Sr2Fe2O5 in Pbcm was studied in r2SCAN+U (remark: without LO-TO splitting), where its maximum zone-center phonon frequency (no LO-TO splitting) equals 705 cm^-1. Measurements on Sr2Fe2O5 (Ima2) find a highest zone-centre phonon of 660 cm⁻¹ (Raman).
Within r2SCAN, Ca2GaSbO6 in P21/c (remark: without LO-TO splitting) is found to have a maximum zone-center phonon frequency (no LO-TO splitting) of 748 cm^-1.
Within r2SCAN, Ba2MoO5 in I4mm (remark: without LO-TO splitting) is found to have a maximum zone-center phonon frequency (no LO-TO splitting) of 895 cm^-1.
Within r2SCAN+rVV10, MgCd3S4 in P-43m (remark: without LO-TO splitting) is found to have a maximum zone-center phonon frequency (no LO-TO splitting) of 338 cm^-1.
TiPt8 in I4/mmm was studied in r2SCAN (remark: without LO-TO splitting), where its maximum zone-center phonon frequency (no LO-TO splitting) equals 218 cm^-1.
elpasolite-type (NH4)2NaFeF6 was studied in r2SCAN+U (remark: has imaginary modes; without LO-TO splitting), where its maximum zone-center phonon frequency (no LO-TO splitting) equals 3494 cm^-1.
Mn3In2Sb3O14 in C2/m was studied in r2SCAN+U (remark: has imaginary modes; without LO-TO splitting), where its maximum zone-center phonon frequency (no LO-TO splitting) equals 852 cm^-1.
Y2Al3Si2 in C2/m was studied in r2SCAN (remark: without LO-TO splitting), where its maximum zone-center phonon frequency (no LO-TO splitting) equals 399 cm^-1.
Within r2SCAN, CaCu2Ge2 in I4/mmm (remark: without LO-TO splitting) is found to have a maximum zone-center phonon frequency (no LO-TO splitting) of 227 cm^-1.
Within r2SCAN, MnInAlS4 in I-4 (remark: without LO-TO splitting) is found to have a maximum zone-center phonon frequency (no LO-TO splitting) of 430 cm^-1.
Ag2SeS3 in Cc was studied in r2SCAN (remark: without LO-TO splitting), where its maximum zone-center phonon frequency (no LO-TO splitting) equals 388 cm^-1.
Within r2SCAN, ZnBeSe2 in Pmc21 (remark: without LO-TO splitting) is found to have a maximum zone-center phonon frequency (no LO-TO splitting) of 518 cm^-1.